{"compound": "In4Se3", "space_group": "No. 166", "method": "DFT-LDA", "density of states N(E) averaged over approximately E_F ± 0.2 eV [states/eV per atom]": 0.419}
{"compound": "1T-TiS2", "system": "+3.6% shear strain between [1-100] and [11-20]", "method": "MS-PBEl", "density of states N(E) averaged over approximately E_F ± 0.2 eV [states/eV per atom]": 0.059}
{"compound": "ordered Zr0.5Ti0.5Te2", "space_group": "No. 10", "method": "rVV10", "remark": "doubtful", "density of states N(E) averaged over approximately E_F ± 0.2 eV [states/eV per atom]": 0.381}
{"compound": "CuHf2As3", "space_group": "No. 115", "method": "r2SCAN meta-GGA", "density of states N(E) averaged over approximately E_F ± 0.2 eV [states/eV per atom]": 0.335}
{"compound": "TiMoS3Se", "space_group": "No. 156", "system": "+0.75% uniaxial strain along [11-20]", "method": "HSE06+D3(BJ)", "density of states N(E) averaged over approximately E_F ± 0.2 eV [states/eV per atom]": 0.178, "ΔE vs. the undeformed cell [meV per atom]": 0.568, "tension-positive uniaxial stress [GPa]": 1.357}
{"compound": "Ti2Al3", "space_group": "Fdd2", "method": "DFT-LDA", "density of states N(E) averaged over approximately E_F ± 0.2 eV [states/eV per atom]": 0.608}
{"compound": "Zr2SSeTe2", "space_group": "No. 156", "system": "+0.5% uniaxial strain along [11-20]", "method": "rev-vdW-DF2", "density of states N(E) averaged over approximately E_F ± 0.2 eV [states/eV per atom]": 0.241, "ΔE vs. the undeformed cell [meV per atom]": 0.132, "tension-positive uniaxial stress [GPa]": 0.403}
{"compound": "PtCu2Zn3", "space_group": "No. 123", "system": "on the lattice of PtAu2Zn3", "method": "HSE06 hybrid DFT", "density of states N(E) averaged over approximately E_F ± 0.2 eV [states/eV per atom]": 0.206}
{"compound": "Zr3N2", "space_group": "No. 166", "method": "r²SCAN+SOC", "density of states N(E) averaged over approximately E_F ± 0.2 eV [states/eV per atom]": 0.427}
{"compound": "CsWBr6", "space_group": "No. 166", "system": "+1.5% biaxial strain in the (0001) plane", "method": "mBEEF", "density of states N(E) averaged over approximately E_F ± 0.2 eV [states/eV per atom]": 1.490, "ΔE vs. the undeformed cell [meV per atom]": 0.762, "mean in-plane normal stress in the tension-positive convention [GPa]": 0.292}
{"compound": "BaMnGe", "space_group": "P4/nmm", "system": "-1% biaxial strain in the (100) plane", "method": "TM", "density of states N(E) averaged over approximately E_F ± 0.2 eV [states/eV per atom]": 0.890, "spin polarisation of the electronic states near the Fermi level [%]": -30.19, "maximum atom-resolved spin moment [Bohr magnetons]": 3.647, "expt.": "unstrained BaMnGe (P4/nmm): ordered moment 3.7 μB (for Mn, by neutron diffraction)"}
{"compound": "Cu4SSeTe2", "space_group": "No. 156", "system": "+2% biaxial strain in the (10-10) plane", "method": "SCAN+rVV10", "density of states N(E) averaged over approximately E_F ± 0.2 eV [states/eV per atom]": 0.712}
{"compound": "cubic V3Si", "system": "-3% uniaxial strain along [110], other dimensions held", "method": "DFT (PBEsol)", "density of states N(E) averaged over approximately E_F ± 0.2 eV [states/eV per atom]": 1.391, "ΔE vs. the undeformed cell [meV per atom]": 8.982, "tension-positive uniaxial stress [GPa]": -9.001}
{"compound": "Sr2Au3Sn", "space_group": "No. 166", "method": "vdW-DF2", "density of states N(E) averaged over approximately E_F ± 0.2 eV [states/eV per atom]": 0.456}
{"compound": "AgBTe2", "space_group": "C2/m", "method": "DFT (PBEsol)", "density of states N(E) averaged over approximately E_F ± 0.2 eV [states/eV per atom]": 0.282, "modulus of rigidity (Hill average) [GPa]": 19.06, "aggregate Young's modulus Y (VRH) [GPa]": 49.53, "ν_H": 0.300, "isotropic aggregate V_P [km s⁻¹]": 3.184, "isotropic aggregate V_S [km s⁻¹]": 1.703}
{"compound": "TaInS2", "space_group": "P-6m2", "system": "+2.4% uniaxial strain along [0001]", "method": "HSE06 hybrid DFT", "density of states N(E) averaged over approximately E_F ± 0.2 eV [states/eV per atom]": 0.346, "mean Fermi velocity ⟨v_F⟩ [10⁵ m/s]": 5.580}